First-principles data

Ba2 Ce1 O6 Th1 (space group P21/c) by r2SCAN → modulus of rigidity (G) 51 GPa, elastic modulus 134 GPa
Nb2 O5 (space group Pmmn) by r2SCAN → E_form -2.88 eV per atom; vs observed: Nb2 O5 (phase not stated): formation enthalpy -455.2 kcal/mol, or -2.82 eV/atom (298 K, combustion calorimetry)
C2 Mo1 Zr1 (space group R-3m) by r2SCAN → cell volume per atom 11.5 Å3/atom
Al3 C3 Sc1 (space group P63/mmc) by HSE06 → calculated smallest direct band-gap energy Eg,dir 2.32 eV, mass density 3.33 g cm⁻³, signed distance to the hull of all other phases (positive above) -87 meV/atom
Ag14 Br18 I1 Li3 (space group P31m) by HSE06 → calculated Eg 0.78 eV
Ir8Pt3Hg3CdGa3Al6 (space group Pmm2) by r2SCAN → calculated Eg 0.00 eV
C5 Ti2 V4 (space group P2/m) by r2SCAN → E_form -0.73 eV per atom
Ga3 Ni2 Pt1(023) surface (space group P212121), no spin by r2SCAN → vacuum work function 4.75 eV
Au1 Cl4 Rb1 (space group C2/c) by HSE06 → calculated smallest direct band-gap energy Eg,dir 3.20 eV, calculated Eg (with SOC) 3.16 eV; vs observed: optical gap 2.37 eV (layered ABX4 type, monoclinic, powder absorption spectroscopy)
Ag1 As4 Ca2 Zn3 (space group P-3m1) by r2SCAN → E_form -0.69 eV per atom
Co8 Ge1 Y3(0001) surface (space group P63/mmc) by r2SCAN → surface energy 1.58 J/m2
B6 Cu1 Ni5 (space group Amm2) by r2SCAN → net spin moment 0.00 μB per atom
double perovskite NaLa2OsO6 by r2SCAN → maximum magnetic moment on an individual atom 1.36 Bohr magnetons, magnetisation μ0M 0.00 T, energy by which FM order is favored over the best competing order -12 meV per magnetic atom
Ga1 Nb4 S8 (space group R3m) by r2SCAN → E_form -1.21 eV per atom
ErMo15C8 (space group P1) by r2SCAN → bulk modulus B 284 GPa
ZnCN2 (space group P4122) by r2SCAN → cell volume per atom 12.7 Å3/atom; vs observed: ZnCN2 (I-42d): volume 13.16 Å³/atom (293 K, diffraction)